First-principles data

When La6Sc2Mg (C2/m) is calculated with DFT (r2SCAN), the atomic volume is 32.8 Å3/atom. When MgMnIn4S8 (R3m, No. 160) is calculated with DFT (r2SCAN), the atomic volume is 22.4 Å3/atom. When YSc6Hf2 (P-6m2) is calculated with DFT (r2SCAN), the atomic volume is 25.2 Å3/atom. We ran DFT (r2SCAN) on Sm2Al3Ge4 (Cmce, No. 64) and found that its atomic volume is 19.7 Å3/atom. When PdAu6Zn (I4/mmm, No. 139) is calculated with DFT (r2SCAN), the atomic volume is 16.8 Å3/atom. When Na2VBr4 (Cmmm, No. 65) is calculated with r2SCAN+U+rVV10, the atomic volume is 27.4 Å3/atom. When CaVBr4 (C2/m) is calculated with r2SCAN+U+rVV10, the atomic volume is 28.9 Å3/atom. When Cs2TlMnCl6 (Fm-3m, No. 225) is calculated with r2SCAN+U+rVV10, the atomic volume is 29.5 Å3/atom. We ran DFT (r2SCAN) on Sr2RhAuN (P4/mmm) and found that its atomic volume is 21.9 Å3/atom. We ran r2SCAN+rVV10 on C13H11N3O7 (P21, No. 4) and found that its atomic volume is 9.5 Å3/atom. When HfAl2 (I41/amd) is calculated with DFT (r2SCAN), the atomic volume is 17.4 Å3/atom. When Gd2Co2Al (Immm) is calculated with DFT (r2SCAN), the atomic volume is 19.2 Å3/atom. Experiment gives it a volume of 19.27 Å³/atom (diffraction). When Cu3Pd3Se8 (R-3m, No. 166) is calculated with DFT (r2SCAN), the atomic volume is 20.1 Å3/atom. When NiZnSi (Pnma, No. 62) is calculated with DFT (r2SCAN), the atomic volume is 12.5 Å3/atom. When LiNb2O4 (Pnnm, No. 58) is calculated with DFT (r2SCAN), the atomic volume is 11.2 Å3/atom. We ran r2SCAN+U+rVV10 on K3Ag2NiCl9 (P-3m1) and found that its atomic volume is 24.3 Å3/atom. When Zr3Ag2 (I4/mmm) is calculated with DFT (r2SCAN), the atomic volume is 20.8 Å3/atom. We ran DFT (r2SCAN) on La2Cu3Ga5 (Ibam, No. 72) and found that its atomic volume is 18.6 Å3/atom. When Ag4AuO4 (I4/m, No. 87) is calculated with DFT (r2SCAN), the atomic volume is 13.7 Å3/atom. When Y3RhIn3Sn2 (P-62m, No. 189) is calculated with DFT (r2SCAN), the atomic volume is 24.0 Å3/atom. We ran r2SCAN+U on FeHf(SO4)3 (Cc, No. 9) and found that its atomic volume is 14.7 Å3/atom. When La2MgNi3Sb4 (P-4m2, No. 115) is calculated with DFT (r2SCAN), the atomic volume is 21.6 Å3/atom. When Ba4Rh (Cmmm, No. 65) is calculated with r2SCAN+rVV10, the atomic volume is 50.6 Å3/atom. We ran DFT (r2SCAN) on ZrNi3Ga2 (P63/mmc, No. 194) and found that its atomic volume is 13.6 Å3/atom. When MgZrIrPt (I-4m2, No. 119) is calculated with DFT (r2SCAN), the atomic volume is 16.6 Å3/atom. When Sr8Pt2In (C2/m) is calculated with DFT (r2SCAN), the atomic volume is 37.7 Å3/atom. We ran DFT (r2SCAN) on ordered Ta2.5Nb2.5W (C2/m, No. 12) and found that its atomic volume is 17.6 Å3/atom. When RbK2UF6 (R3, No. 146) is calculated with r2SCAN+U, the atomic volume is 21.5 Å3/atom. We ran r2SCAN+rVV10 on Ba2NiIr (R3m, No. 160) and found that its atomic volume is 33.0 Å3/atom. We ran DFT (r2SCAN) on Mg4In3Bi (Pmma, No. 51) and found that its atomic volume is 23.9 Å3/atom. We ran r2SCAN+rVV10 on Ni2MnTe3 (P21/m, No. 11) and found that its atomic volume is 22.0 Å3/atom. We ran r2SCAN+rVV10 on LiIn2Br3 (Pnma, No. 62) and found that its atomic volume is 30.2 Å3/atom.